Calculated properties

formula & symmetry & system & functional & V/N [A^3/atom] & observed \\
\hline
CrFe2Ir9 & No. 164 & - & MACE-MPA-0 (machine-learned potential) & 14.0 & - \\
Cd3MgSeTe3 & No. 25 & - & r2SCAN & 33.2 & - \\
PdGaSn & No. 216 & - & LDA & 19.5 & - \\
NiFe3 & No. 47 & - & r2SCAN & 11.7 & - \\
GaB3N4 & No. 215 & - & mBEEF & 7.1 & - \\
Hf3TiCN3 & No. 123 & - & MACE-MPA-0 (machine-learned potential) & 11.4 & - \\
Co6Zn3Sn2Pb & Immm & - & MACE-MPA-0 (machine-learned potential) & 13.7 & - \\
half-Heusler TiNiSb & - & - & PBEsol & 16.9 & volume = 16.87 Å³/atom (diffraction) \\
Na2Mg2SbAs & No. 99 & SL with (m, n) = (1, 1) & r2SCAN & 25.1 & - \\
Ag2Al2SeS3 & No. 5 & - & r2SCAN & 22.0 & - \\
CsKNa3H5 & No. 8 & - & PBEsol & 19.5 & - \\
TiCu2Ga & No. 216 & - & TM & 13.2 & - \\